With r2SCANh, we obtain for Sr2GaGeP (P21/m, #11) a volume per atom of 28.5 Å³/atom.
Calculations on Nb2Co (I4/mcm, #140) with r2SCAN yield a volume per atom of 15.4 Å³/atom.
With r2SCAN, we obtain for In3CrO6 (Ia-3) a volume per atom of 12.3 Å³/atom.
Calculations on Hg2Mo2O7 (P-1, #2) with r2SCAN yield a volume per atom of 15.1 Å³/atom.
With r2SCAN, we obtain for Ca6GeO8 (Fm-3m, #225) a volume per atom of 13.8 Å³/atom.
Calculations on Sc2SiSe (Cmcm, #63) with r2SCAN yield a volume per atom of 19.2 Å³/atom.
With r2SCAN, we obtain for YbBr2 (Pbcn) a volume per atom of 32.6 Å³/atom. Measurements on YbBr2 (Pnnm) find a volume of 33.46 Å³/atom (diffraction).
Calculations on CaW2B6 (Immm, #71) with r2SCAN yield a volume per atom of 10.4 Å³/atom.